Ir2CuAl6 (P-3m1) by HSE => average volume per atom 16.6 Å3/atom
TiOsTe (F-43m) by PET-OMAD-S (machine-learned potential) => average volume per atom 19.1 Å3/atom
CaMn2O8 (P-3m1, #164) by r2SCAN+D3(BJ) => average volume per atom 14.3 Å3/atom
RhPt2Sn (P4/mmm, #123) by HSEsol => average volume per atom 15.3 Å3/atom
MgLa2HfO6 (R-3, #148) by SevenNet-l3i5 (machine-learned potential) => average volume per atom 13.3 Å3/atom
In4PAs3 (C2/m, #12) by r2SCAN+SOC => average volume per atom 22.4 Å3/atom
TaAl3 (P63/mmc, #194) by GGA-PBEsol => average volume per atom 15.8 Å3/atom [expt.: TaAl3 (I4/mmm): volume 15.75 Å³/atom (293 K, diffraction)]
ZnAgGaTe3 (Cm) by GGA-PBEsol => average volume per atom 29.2 Å3/atom
NiPSe (Pmn21, #31) by MACE-MPA-0 (machine-learned potential) => average volume per atom 15.9 Å3/atom
MoRu2Si (P4/mmm, #123) by PET-OMAD-S (machine-learned potential) => average volume per atom 13.3 Å3/atom
LiInP (P-3m1) by PET-OMat-S (machine-learned potential) => average volume per atom 21.4 Å3/atom
VWB2 (Amm2, #38), at 10 GPa by GGA-PBEsol => average volume per atom 9.3 Å3/atom